{"compound": "LiBi2VO6", "space_group": "R3", "method": "r²SCAN", "formation energy [eV atom⁻¹]": -1.89}
{"compound": "PdRb3H5", "space_group": "P4/mbm, No. 127", "method": "r²SCAN", "volume [Å³ per atom]": 20.0, "experiment": "volume 20.24 Å³/atom (diffraction)"}